Computed values

According to GGA-PBE, CrB-type vanadium monoboride (ε<sub>biax</sub> = +0.75% in the (001) plane) has a lattice constant a of 3.069 Å, a lattice constant b of 8.096 Å, a lattice constant c of 2.958 Å, a density of 5.581 g/cm³, a mean distance to the nearest neighbour of 2.014 Å and a shortest distance from V to its first shell of neighbours of 2.240 Å. Measurements on VB (Cmcm) find a = 3.1, b = 8.17, c = 2.98 Å (diffraction, on the paper's own axes). Measurements on unstrained VB (Cmcm) find a density of 5.62 g/cm³ (X-ray density).

At the PBE+U level, double perovskite Ca<sub>2</sub>MnReO<sub>6</sub> (No. 14) shows a volume of 12 Å³ per atom.

At the PBE+D3(BJ) level, In3GaSe3S (P3m1) (+2% biaxial strain in the (0001) plane) shows a volume of 28 Å³ per atom.

According to r2SCANh, MgAl2ZrO6 (R32) has a computed smallest direct gap of 5.151 eV.

At the GFN1-xTB (tight binding) level, HfTi3N4 (C2/m) (-2.4% biaxial strain in the (100) plane) shows a volume of 9 Å³ per atom.

According to GGA-PBE, a nanosheet of WTiSe<sub>3</sub>Te has a mean distance to the nearest neighbour of 2.588 Å, a height between the outermost atoms of 3.528 Å, a lattice constant a of 3.442 Å, a lattice constant b of 6.045 Å and a mean distance from the Ti site to its 6 nearest neighbours of 2.619 Å.

According to r²SCAN, tetragonal MnPdPt<sub>3</sub>Ni<sub>3</sub> (No. 99) has a computed band gap of 0.0 eV.

According to r²SCAN, cubic Ca<sub>2</sub>ZrSnO<sub>6</sub> (No. 225) has a volume of 13 Å³ per atom.